Calculations on Co2GaIr2Ti2Zn (P-4m2, no. 115) with PET-OMat-S (machine-learned potential) yield a lowest optical phonon at the zone centre (negative if imaginary) of 92.95 cm⁻¹.

With HSE06, we obtain for Pt3Rh (Pm-3m, no. 221) ((001)-plane biaxial strain: +2.4%) a lowest optical phonon at the zone centre (negative if imaginary) of 109.4 cm⁻¹.

Calculations on NiPt2Zr (I4/mmm, no. 139) with HSE06 yield an elastic Debye temperature of 341.0 K.

Calculations on alpha-titanium (P6_3/mmc, no. 194) (+4.5% shear, axes [0001] and [11-20]) with LDA (remark: doubtful: the average over energy may be far from the value at the Fermi level itself, and can even change the other way) yield a density of states within about 0.2 eV of the Fermi level of 1.229 states/eV per atom.

With PET-OMAD-S (machine-learned potential), we obtain for MoZn (I4/mmm, no. 139) ((100)-plane biaxial strain: -2%) a volume of 14 Å³ per atom.

With GFN1-xTB (tight binding), we obtain for O7PbTi3 (P2_1/m, no. 11) (-3% [010] uniaxial strain) an energy relative to the unstrained cell of 6.158 meV/atom and a uniaxial stress, positive in tension of -6.236 GPa.

Calculations on ordered Ga0.5Al0.5Bi (Pmm2, no. 25) ((001)-plane biaxial strain: +3%) with BEEF-vdW yield a volume of 35 Å³ per atom.

With HSE06, we obtain for F3O4SbSn3 (R3, no. 146) (keeping the Sn3AsO4F3 lattice) a calculated smallest direct gap of 3.881 eV.

With LDA, we obtain for Co3Si (P6_3/mmc, no. 194) (-1.5% [1-100] uniaxial strain) a density of states within about 0.2 eV of the Fermi level of 1.099 states/eV per atom.

Calculations on Fe3Pt2 (P-3m1, no. 164) with PBEsol+DMFT yield a largest lasting moment of a d shell in the paramagnet of 2.811 μB and a largest instantaneous moment of a d shell of 2.965 μB.

Calculations on ScFeC2 (Amm2) with PBEsol+DMFT yield a largest lasting moment of a d shell in the paramagnet of 0.505 μB, a largest instantaneous moment of a d shell of 1.780 μB and a mass enhancement of the quasiparticles of 1.508.

Calculations on Nb6Au7 (R-3m) with PET-OMat-S (machine-learned potential) yield a shear modulus (Hill average) of 29.92 GPa, a Young's modulus (Hill average) of 84.73 GPa, an elastic constant C11 of 209.7 GPa, an elastic constant C12 of 158.4 GPa, an elastic constant C13 of 131.5 GPa and an elastic constant C33 of 248.0 GPa.

Calculations on Mn2As2O7 (C2/m) (spins alternating (001) planes) with r²SCAN yield a largest spin moment on one atom of 4.556 μB and an energy relative to the ferromagnetic start of -7.14 meV per Mn atom.

Calculations on AlIn4P2Sb3 (C2, no. 5) (+3.6% shear, axes [001] and [010]) with HSE06 yield a calculated band gap of 0.9 eV.

With r²SCAN, we obtain for Au2CdGeTe4 (Fmm2, no. 42) a density of states within about 0.4 eV of the Fermi level of 0.153 states/eV per atom.

With vdW-DF3-opt1, we obtain for SSc2 (P-3m1, no. 164) a density of states within about 0.2 eV of the Fermi level of 0.960 states/eV per atom.

With GGA-PBEsol, we obtain for BaBiO6SnSr (F-43m, no. 216) a density of states within about 0.2 eV of the Fermi level of 0.108 states/eV per atom.

With vdW-DF3-opt2, we obtain for YPtAlGe (Cmcm) (on the lattice of LaPtAlGe) a density of states within about 0.2 eV of the Fermi level of 0.605 states/eV per atom.

Calculations on CCuNO (Pm, no. 6) with rev-vdW-DF2 yield a volume of 11 Å³ per atom.

Calculations on lead hafnate (R3c, no. 161) with PET-OMat-S (machine-learned potential) yield a volume of 14 Å³ per atom. When PbHfO3 (Pbam) is measured, the volume is 14.10 Å³/atom (100 K, diffraction).

Calculations on 24R-silicon carbide with HSE06 yield a calculated band gap of 2.6 eV. In the lab, SiC (R3m) shows a band gap of 2.73 eV (24-layer polytype, optical).

With r²SCAN, we obtain for Al4AuCuZr6 (I4/mmm, no. 139) a density of 6.720 g/cm³, a mean distance to the nearest neighbour of 2.951 Å, a lattice constant a of 4.305 Å, a lattice constant c of 24.42 Å and a mean distance from the Zr site to its first shell of neighbours of 3.101 Å.

Calculations on AuNiZn10 (Imm2, no. 44) with HSE06 (remark: doubtful: it includes the strain energy of another functional's geometry) yield a formation energy of -0.1 eV per atom.

Calculations on Al2As5B2Ga (R3m, no. 160) with PET-MAD-S 1.6 (machine-learned potential) yield a volume of 19 Å³ per atom.

Calculations on WFe2AuN (P4/mmm) (on the lattice of CrFe2AuN) with LAK yield a density of states within about 0.2 eV of the Fermi level of 0.645 states/eV per atom, a spin polarisation near the Fermi level of -59.29 % and a largest spin moment on one atom of 3.010 μB.

With r²SCAN, we obtain for Cs6H2ClF3 (Cm) an elastic Debye temperature of 148.9 K.

Calculations on LaMnNSi (P4/nmm, no. 129) (-3.6% [001] uniaxial strain) with r²SCAN yield a density of states within about 0.2 eV of the Fermi level of 0.533 states/eV per atom, a spin polarisation near the Fermi level of -37.97 % and a largest spin moment on one atom of 2.458 μB.

With MACE-MPA-0 (machine-learned potential), we obtain for CoNb4NiW2 (R-3m, no. 166) ((0001)-plane biaxial strain: -1%) an energy relative to the unstrained cell of 2.957 meV/atom and a mean in-plane stress, positive in tension of -3.007 GPa.

With HSE06, we obtain for MoPt2-type Pt2V (Immm, no. 71) a density of states within about 0.2 eV of the Fermi level of 0.488 states/eV per atom and a mean Fermi velocity of 6.576 10⁵ m/s.

Calculations on AuNi3 (Pm-3m, no. 221) with MACE-MPA-0 (machine-learned potential) (remark: without LO-TO splitting) yield a highest zone-center phonon of 225 cm⁻¹.

With HSE06, we obtain for La2NiO12Sr2W2 (R-3m, no. 166) a calculated band gap of 3.9 eV.

Calculations on Ag3K2LiO8V2 (P-4, no. 81) ((001)-plane biaxial strain: -1%) with r²SCAN yield a strain normal to the (001) plane of 2.226 %.